Simulation summary

formula, space group, case, functional, remark, result, lab value
Sc₃InN₄, C2/c, +1.5% (001) biaxial strain, DFT-PBEsol, -, V/N 11.8 Å³/atom, -
C₇H₈Cl₂O₄, C2, external pressure of 8 GPa, TASK, doubtful, directional harmonic mean hole mass ⟨1/mh*⟩⁻¹ 4.893 mₑ, -
TiVNb₂S₈, P3̄m1, -, rVV10, -, net spin moment 0.09 μ_B/atom, -
Cd₂SiO₄ (cadmium orthosilicate), Pbam, -, DFT-PBEsol, -, Debye temperature from elastic wave velocities 442.7 K, -
Co₃CuInBi, P3m1, -, DFT-r2SCAN, doubtful, V/N 14.8 Å³/atom, -
C₄H₁₂Al₂B₁₂Cl₁₂, P2₁/c, external pressure of 1 GPa, r2SCAN+D3(BJ), -, V/N 14.1 Å³/atom, "C4H12Al2B12Cl12 (P21/c) at ambient pressure: volume 15.47 Å³/atom (100 K, diffraction)"
W3S2Te4, P3m1, -, r2SCAN+rVV10, -, calculated E_gap 0.00 eV, -
C₈H₆Br₄, P1̄, -, DFT (LDA), doubtful, electron effective mass 2.48 mₑ, -
InSbSSe₂, P3m1, -, DFT (LDA), -, optical absorption threshold at 10 per micron 1.502 eV; optical reflectance for 589 nm light 43.82 %; refractive index n (λ = 589 nm) 3.953; imaginary part of the refractive index at 589 nm 1.901; refractive index n (λ = 193 nm) 1.178; imaginary part of the refractive index at 193 nm 1.588, -
NiFe₆Ge₆, Immm, -, DFT-PBEsol, -, net spin moment 0.68 μ_B/atom, -
3R-silver indium oxide, -, -2% (112̄0) biaxial strain, PET-OMAD-S+D3(BJ) (machine-learned potential), -, strain energy Es 9.653 meV/atom; average in-plane stress (tensile positive) -5.413 GPa, -
CuPtNi2Al2, Amm2, +1.6% uniaxial strain along [001], DFT-PBEsol, -, V/N 12.4 Å³/atom, -